With LAK, we obtain for foordite (SnNb2O6) a theoretical band gap of 2.21 eV. Experiment gives it a band gap of 2.4 eV.
With LDA, we obtain for C15 NbCo2 [Fd-3m] a volume of 11.9 Å³ per atom. Experimentally, it has a volume of 12.95 Å³/atom (diffraction).
Calculations on Tl2Hg3Te4 [#15] with r2SCAN+rVV10 yield a theoretical band gap of 0.96 eV. In the lab, it shows an optical gap of 0.9 eV (at an unstated temperature).
Calculations on AgAuTe4 [#13] with PBE+D3 yield a formation energy of -0.05 eV per atom.
Calculations on Na2Ga2GeS6 [Fdd2] with BEEF-vdW yield a lattice constant a of 12.704 Å, a lattice constant b of 23.073 Å and a lattice constant c of 7.416 Å. Experimentally, it has a = 12.405, b = 22.73, c = 7.274 Å (single crystal, 293 K, single-crystal X-ray diffraction, on the paper's own axes).
Calculations on Rb4Ge(P2Se6)2 [#29] with HSE06+D3 yield a volume of 28.2 Å³ per atom. In the lab, Rb4Ge(P2Se6)2 (Pca21) shows a volume of 30.18 Å³/atom (293 K, diffraction).
With r²SCAN, we obtain for orthorhombic NdFeO3 (remark: 4f moments left out) a spin moment of Fe of 3.80 μB. Experimentally, it has an ordered moment of 4.6 μB (orthorhombic perovskite, for Fe, neutron diffraction).
Calculations on H3PO4 [P21/c] with PET-OMat (a learned potential that was trained on PBE), at its own relaxed structure and not DFT's yield a formation energy of -1.53 eV per atom. In experiments on H3PO4 (P21/c), the formation enthalpy is -1279 kJ/mol (monoclinic).
With B3LYP, we obtain for chalcocyanite (CuSO4) a lattice constant a of 8.442 Å, a lattice constant b of 6.834 Å and a lattice constant c of 4.990 Å. When it is measured, a = 8.409, b = 6.709, c = 4.833 Å (crystal structure refinement, on the paper's own axes).
Calculations on Fe2(SeO3)3 [#176] with HSE06+D3 (remark: D3 may have made this false) yield a formation energy of -1.12 eV per atom. Experimentally, Fe2(SeO3)3 (phase not stated) has a formation enthalpy of -1706.2 kJ/mol (298 K).
Calculations on GdN [#225] with r2SCANh yield a lattice constant a of 4.976 Å. In experiments on it, a = 4.98 Å.
Calculations on C40 VSi2 with rev-vdW-DF2 yield a spin moment of V of 0.00 μB.
With PBEsol, we obtain for Mn2ZnAs2 [#164] (remark: in its own antiferromagnetic order) a magnetic moment of 0.00 μB per atom.
With revPBE, we obtain for szomolnokite (FeSO4·H2O) [C2/c] (remark: in its own antiferromagnetic order) a magnetic moment of 0.00 μB per atom.
Calculations on α-Al2O3 (single point on the r2SCAN geometry) with LC-ωPBE yield a theoretical band gap of 13.92 eV. Experimentally, it has a band gap of 8.8 eV (α, direct).
With MS2, we obtain for MgCu2-type ScNi2 a volume of 13.3 Å³ per atom. Experiment gives it a volume of 13.84 Å³/atom (diffraction).
Calculations on PbTaSe2 [P-6m2] with revPBE yield a formation energy of -0.61 eV per atom.
Calculations on V5Ge3 [#140] with r²SCAN yield a cohesive energy of 4.78 eV per atom.
With r2SCAN+rVV10, we obtain for spessartine (Mn3Al2Si3O12) a bulk modulus of 183 GPa. Experiment gives it a bulk modulus of 171.8 GPa (garnet, 298 K, adiabatic, Hill average from single-crystal constants, resonance).
Calculations on RhGa3 [#136] with LAK yield a lattice constant a of 6.555 Å and a lattice constant c of 6.789 Å. In experiments on it, a = 6.481, c = 6.527 Å (powder XRD).
With DD-r2SCANH with spin-orbit coupling, we obtain for alpha-BaZn2As2 [#62] (single point on the r2SCAN geometry) a theoretical least direct gap of 0.80 eV.
Calculations on HfAg [#129] with r2SCAN+D3 yield a lattice constant a of 3.405 Å and a lattice constant c of 6.554 Å.
Calculations on NaAsS2 [#14] with optB88-vdW yield a formation energy of -0.69 eV per atom.
With PBEsol, we obtain for L12 TaRh3 a formation energy of -0.62 eV per atom.
With r2SCAN-L, we obtain for rutile MgF2 [#136] a volume of 10.8 Å³ per atom. Experimentally, it has a volume of 10.87 Å³/atom (diffraction).
With r²SCAN, we obtain for MoBr3 [#59] a spin moment of Mo of 1.93 μB.
With vdW-DF3-opt2, we obtain for Ti3O5(OH)2 [C2/m] a theoretical band gap of 3.10 eV. In the lab, Ti3O5(OH)2 (layered trititanate, C2/m) shows a band gap of 3.65 eV (nanostructure, UV-vis diffuse reflectance).
Calculations on B1 PbTe with BEEF-vdW yield an elastic constant C33 of 96.9 GPa, an elastic constant C44 of 13.4 GPa and an elastic constant C66 of 13.4 GPa. Experimentally, it has a C44 of 13.22 GPa (single crystal, 300 K).
With PBE0, we obtain for TiOCl [#59] a theoretical least direct gap of 3.18 eV. Experimentally, it has a band gap of 2.0 eV (orthorhombic FeOCl type, optical spectroscopy).
With HSEsol, we obtain for half-Heusler NbFeSb a Debye temperature of 429 K. In experiments on NbFeSb (F-43m), the Debye temperature is 375 K (polycrystal, calorimetric, C/T vs T² fit below 11 K).
With B3LYP, we obtain for rock-salt LiCl [#225] (single point on the r2SCAN geometry) a theoretical band gap of 8.21 eV. Experiment gives it a band gap of 9.4 eV (rock salt, mostly low-temperature values).
With CAM-B3LYP, we obtain for KIn(TeO3)2 [#62] (single point on the r2SCAN geometry) a theoretical band gap of 7.10 eV.